Calculated properties

With v2-sregTM, we obtain for IrHgTe4 (iridium mercury telluride) in P2/m a density of states within about 0.2 eV of the Fermi level of 0.454 states/eV per atom.

With PBEsol+DMFT, we obtain for CaPd4O8 (calcium palladium oxide) in R-3m ((0001) plane strained biaxially by -3%) a calculated band gap of 0.80 eV.

Calculations on intermetallic Cd3In in Pm-3m ((001) plane strained biaxially by +2.4%) with DFT-r2SCAN (remark: doubtful) yield an energy relative to the unstrained cell of 5.177 meV/atom.

With HSE06+D3, we obtain for SnF4 (tin fluoride) in C2/c a calculated band gap of 5.46 eV.

With rVV10, we obtain for C9H9NO2 in P-1 ((001) plane strained biaxially by -2.4%) a mean electron effective mass of 1.38 m_e.

With DFT-PBEsol, we obtain for intermetallic NiPtBi3 in P2_1/m (P = 2 GPa) a calculated band gap of 0.00 eV.

Calculations on intermetallic CrCo7 in P4/mmm ((001) plane strained biaxially by -1.5%) with MACE-MPA-0 (machine-learned potential) yield a volume of 10.7 Å³/atom.

Calculations on CsMnC3N3 in Fm-3m (uniaxial [111] strain of -0.75%) with PET-OMat-S (machine-learned potential) yield an energy relative to the unstrained cell of 0.073 meV/atom and a uniaxial stress, positive in tension of -0.188 GPa.

With r2SCAN+D3(BJ), we obtain for SnTiBr6 (tin titanium bromide) in C2/m (remark: doubtful) a hole mass (harmonic mean over directions) of 0.297 m_e.

With WC, we obtain for MnGaGe (manganese gallium germanide) in P4/nmm ((001) plane strained biaxially by +2.4%) a volume of 15.1 Å³/atom.

With r2SCAN+D3(BJ), we obtain for C6H7N3O3 in P2_1/c ((001) plane strained biaxially by +0.8%) a calculated band gap of 3.41 eV.

With r2SCAN+rVV10, we obtain for Ca4Ni4Al in C2/m (+0.75% biaxial strain in the (010) plane) a density of states within about 0.2 eV of the Fermi level of 0.488 states/eV per atom, an energy relative to the unstrained cell of 0.779 meV/atom and a mean in-plane stress, positive in tension of 0.786 GPa.

With optB88-vdW, we obtain for intermetallic Co3Ni in P6_3/mmc (uniaxial [1-100] strain of -2.4%) a net magnetic moment of 1.34 μB/atom.

Calculations on AuBe5-type UNi5 with DFT-r2SCAN yield a lowest optical phonon at the zone centre (negative if imaginary) of 91.54 cm⁻¹.

With DFT-HSE06, we obtain for FeSn8 in P-62m a formation energy of 0.32 eV/atom.

Calculations on La4AgO7 (lanthanum silver oxide) in C2/m with SevenNet-0 (machine-learned potential) yield a shear modulus (Hill average) of 37.52 GPa, a Young's modulus (Hill average) of 99.43 GPa, a Poisson's ratio (Hill average) of 0.325, a longitudinal speed of sound in a polycrystal of 4.661 km/s, a transverse speed of sound in a polycrystal of 2.373 km/s and an elastic Debye temperature of 313.5 K.

As measured, ZnS (10-layer polytype, P63mc) has a volume of 19.76 Å³/atom (diffraction). Calculations on rock-salt ZnS (rock-salt (B1) input geometry) with DFT-PBEsol yield a volume of 15.8 Å³/atom.

Calculations on KBiHfTiO6 in F-43m with DFT (LDA) yield a volume of 12.3 Å³/atom.

With r2SCAN+rVV10, we obtain for Cd3Sn4GeO8 in Pm (P = 3 GPa) (remark: doubtful: this method may have relaxed the cell to another structure than the given one) a calculated band gap of 0.70 eV.

With DFT (LDA), we obtain for ordered Hf0.5Ti0.5ZrCoSi3 in Cm (remark: doubtful: it includes the strain energy of another functional's geometry) a formation energy of -0.49 eV/atom.

Calculations on Cu3Au-type PdCu3 with DFT-PBEsol yield a bulk modulus of 178 GPa.

Calculations on Hf2SnO (hafnium tin oxide) in Cc with DFT-PBEsol (remark: doubtful: it relaxed to a cell whose proportions differ from the given one's by over 8%) yield a volume of 17.8 Å³/atom.

Calculations on Mn2C (manganese carbide) in Pnnm with DFT-PBEsol yield a volume of 9.3 Å³/atom.

With PBEsol+DMFT, we obtain for Ti2CrN (titanium chromium nitride) in P6_3/mmc a largest lasting moment of a d shell in the paramagnet of 3.459 μB and a largest instantaneous moment of a d shell of 3.766 μB.

With BEEF-vdW, we obtain for La2Ir3CdSi4 in P-4m2 (at 1.5 GPa) a volume of 18.7 Å³/atom.

Calculations on intermetallic CeLi2Au3 in P4/mmm with DFT-r2SCAN yield a formation energy of -0.58 eV/atom.

Calculations on XeC2O4F2 in C2/m ((100) plane strained biaxially by -4.5%) with rVV10 yield a calculated smallest direct gap of 3.060 eV.

With DFT-PBEsol, we obtain for Sn2PbCdSe4 (tin lead cadmium selenide) in Cmmm a shear modulus (Hill average) of 24.40 GPa, a Young's modulus (Hill average) of 64.29 GPa, a Poisson's ratio (Hill average) of 0.317, a longitudinal speed of sound in a polycrystal of 3.594 km/s, a transverse speed of sound in a polycrystal of 1.859 km/s and an elastic Debye temperature of 210.1 K.

Calculations on MgVBr6 in R-3 with GAM yield a net magnetic moment of 0.12 μB/atom.

With CHGNet 0.3.0 (machine-learned potential), we obtain for Cu2GaMnSe4 (copper gallium manganese selenide) in C2 a volume of 22.4 Å³/atom.

Calculations on C16H22O8 in P-1 with evGW@r2SCAN yield a calculated smallest direct gap of 6.346 eV.

With PET-OMat-S (machine-learned potential), we obtain for IrC6N6H3 in P-31m a lowest optical phonon at the zone centre (negative if imaginary) of -759.9 cm⁻¹.